First-principles data

| Formula | Space group | Functional | Result | observed |
|---|---|---|---|---|
| indium niobate | P2/c, No. 13 | r2SCANh | lattice parameter along the a axis 4.845 Å; b-axis lattice constant 5.777 Å; c 5.139 Å; unit-cell angle β 91.05 degrees | a = 4.843, b = 5.771, c = 5.149 Å (powder X-ray diffraction at ambient conditions, on the paper's own axes) |
| 1T-hafnium ditelluride | P-3m1, No. 164 | r2SCANh | lattice parameter along the a axis 4.014 Å; c 6.996 Å | a = 3.951, c = 6.659 Å (CdI2 type) |
| Fe2LuO4 | R-3m, No. 166 | PBEsol | lattice parameter along the a axis 3.386 Å; c 24.870 Å | a = 3.441, c = 25.28 Å (diffraction) |
| potassium metavanadate | Pbcm, No. 57 | LDA | lattice parameter along the a axis 4.991 Å; b-axis lattice constant 10.362 Å; c 5.563 Å | a = 5.176, b = 10.794, c = 5.68 Å (diffraction, on the paper's own axes) |
| Sn3Zr5 | P63/mcm, No. 193 | vdW-DF3-opt2 | lattice parameter along the a axis 8.481 Å; c 5.757 Å | a = 8.461 Å (Mn5Si3 type) |
| olivine-type lithium magnesium phosphate | - | r2SCAN+D4 | lattice parameter along the a axis 10.080 Å; b-axis lattice constant 5.867 Å; c 4.662 Å | a = 10.147, b = 5.909, c = 4.692 Å (diffraction, on the paper's own axes) |
| triiron phosphide | I-4, No. 82 | vdW-DF2 | lattice parameter along the a axis 9.293 Å; c 4.472 Å | a = 9.09, c = 4.446 Å (Fe3P type) |
| 2H-WSe2 | P63/mmc | optB88-vdW | lattice parameter along the a axis 3.330 Å; c 13.233 Å | a = 3.282, c = 12.937 Å (2H) |
| Hg3AsS4Br | P63mc, No. 186 | revPBE+D3 | lattice parameter along the a axis 7.500 Å; c 8.917 Å | a = 7.43, c = 9.364 Å (hexagonal) |
| SbSeI | Pnma | r2SCAN+rVV10 | lattice parameter along the a axis 8.835 Å; b-axis lattice constant 4.141 Å; c 10.497 Å | a = 8.708, b = 4.131, c = 10.422 Å (on the paper's own axes) |
| In2Li2SiSe6 | Cc, No. 9 | r2SCANh | lattice parameter along the a axis 12.742 Å; b-axis lattice constant 7.447 Å; c 12.683 Å; unit-cell angle β 109.69 degrees | a = 12.621, b = 7.379, c = 12.58 Å (single crystal, 296 K, single-crystal diffraction, on the paper's own axes) |
| rhombohedral CsGeCl3 | R3m | MS2 | lattice parameter along the a axis 7.697 Å; c 9.459 Å | - |
| CdTl4I6 | P4/mnc, No. 128 | rev-vdW-DF2 | lattice parameter along the a axis 9.176 Å; c 9.672 Å | a = 9.229, c = 9.605 Å (293 K, diffraction) |
| otavite (cadmium carbonate) | - | LAK | lattice parameter along the a axis 4.981 Å; c 16.447 Å | a = 4.92, c = 16.295 Å (powder XRD) |
| ilmenite FeTiO3 | R-3 | r²SCAN | lattice parameter along the a axis 5.084 Å; c 13.755 Å | a = 5.087, c = 14.042 Å (ilmenite) |
| TbIG (terbium iron garnet) | - | PBEsol | lattice parameter along the a axis 12.268 Å | a = 12.434 Å (garnet, 290 K, neutron powder diffraction) |